vdW-DF-cx predicts that Ba2BiF2SbZn2 in P4mm (remark: without LO-TO splitting) has a top optical phonon of 249 cm-1.

SevenNet-l3i5 (machine-learned potential) gives CeO4Sn in P4/mmm (remark: without LO-TO splitting) a top optical phonon of 588 cm-1.

PET-OMat-S (machine-learned potential) gives Ge2LaSiTi in I-4m2 (remark: without LO-TO splitting) a top optical phonon of 279 cm-1.

HSE06 gives RhIr2Mg3 in P4/mmm (on the lattice of RhNi2Mg3) (remark: without LO-TO splitting) a top optical phonon of 369 cm-1.

PBEsol gives Rb2AuCl in Cmcm (-1.2% uniaxial strain along [010]) (remark: without LO-TO splitting) a top optical phonon of 155 cm-1.

Measurements on InNbO4 (P2/c) at ambient pressure find a highest zone-centre phonon of 817 cm⁻¹ (powder, Raman spectroscopy). PBEsol gives wolframite-type InNbO4 (at 4 GPa) (remark: without LO-TO splitting) a top optical phonon of 808 cm-1.

PBEsol predicts that LiNbO6Sc2 in R3 (+1.5% (0001) biaxial strain) (remark: without LO-TO splitting) has a top optical phonon of 707 cm-1.

r²SCAN gives Pt5Pb3 in Cmmm (remark: without LO-TO splitting) a top optical phonon of 142 cm-1.

r²SCAN predicts that Ni2O4Pb in Fd-3m (remark: without LO-TO splitting) has a top optical phonon of 568 cm-1.

PET-MAD-S 1.6 (machine-learned potential) gives Au2CsK2P2Rb in Pm (+2% (001) biaxial strain) (remark: without LO-TO splitting) a top optical phonon of 294 cm-1.

HSE06 gives AlAsIn4P4 in Imm2 (remark: without LO-TO splitting) a top optical phonon of 400 cm-1.

Measurements on unstrained MgGeO3 (R-3) find a highest zone-centre phonon of 722 cm⁻¹ (powder, Raman and infrared spectroscopy). PBEsol gives post-perovskite MgGeO3 in Cmcm (+2.25% uniaxial strain along [010]) (remark: without LO-TO splitting) a top optical phonon of 724 cm-1.

Experimentally, unstrained AsGdO4 (I41/amd) has a highest zone-centre phonon of 887 cm⁻¹ (polarised Raman). PBE0 predicts that xenotime-type AsGdO4 (under +1.12% shear between [110] and [001]) (remark: without LO-TO splitting) has a top optical phonon of 895 cm-1.

HSE06 predicts that Co2MgSc3 in P4/mmm (remark: without LO-TO splitting) has a top optical phonon of 267 cm-1.

PET-OMat-S+D3(BJ) (machine-learned potential) predicts that MgZnAsI in R-3m (remark: without LO-TO splitting) has a top optical phonon of 288 cm-1.

MACE-MPA-0 (machine-learned potential) gives MoNi in Pmma (on the lattice of MoIr) (remark: without LO-TO splitting) a top optical phonon of 150 cm-1.

PET-OMat-S (machine-learned potential) predicts that IrNiSi4 in P4/mmm (remark: without LO-TO splitting) has a top optical phonon of 424 cm-1.

HSE06+D3(BJ) predicts that At6F3LaY2 in Cm (remark: without LO-TO splitting) has a top optical phonon of 287 cm-1.

PET-OMAD-S (machine-learned potential) predicts that N2WZn in P63/mmc (remark: without LO-TO splitting) has a top optical phonon of 735 cm-1.

CHGNet 0.3.0 (machine-learned potential) gives Ge2W in P6222 (remark: without LO-TO splitting) a top optical phonon of 218 cm-1.

PBEsol gives AlBaCu2 in R-3m (remark: without LO-TO splitting) a top optical phonon of 321 cm-1.

r²SCAN predicts that spinel CdIn2O4 (-2.4% (111) biaxial strain) (remark: without LO-TO splitting) has a top optical phonon of 625 cm-1.

rVV10 predicts that Hf3S2 in I4/mmm (remark: without LO-TO splitting) has a top optical phonon of 287 cm-1.

PET-OMat-S (machine-learned potential) predicts that SnTaTi2 in Cmcm (remark: without LO-TO splitting) has a top optical phonon of 281 cm-1.

PBEsol predicts that BaGe6Ir2Sr in Amm2 (remark: without LO-TO splitting) has a top optical phonon of 247 cm-1.

r2SCAN+D3(BJ) gives F2OSe in Pca21 (at 2 GPa) (remark: without LO-TO splitting) a top optical phonon of 945 cm-1.

r²SCAN gives K2AuAs in Cmcm (remark: without LO-TO splitting) a top optical phonon of 211 cm-1.

PBEsol predicts that YAlO3 in Pmc21 (remark: without LO-TO splitting) has a top optical phonon of 803 cm-1.

r²SCAN gives PSeTi in Immm (at the lattice parameters of ZrPSe) (remark: without LO-TO splitting) a top optical phonon of 268 cm-1.

PET-OMat-S (machine-learned potential) predicts that Ca2Rh3Zn in R-3m (remark: without LO-TO splitting) has a top optical phonon of 248 cm-1.

PET-MAD-S 1.6 (machine-learned potential) predicts that GaIn5Sb6 in P3m1 (remark: without LO-TO splitting) has a top optical phonon of 205 cm-1.

MACE-MPA-0 (machine-learned potential) gives CaS5Ti2 in C2 (remark: without LO-TO splitting) a top optical phonon of 441 cm-1.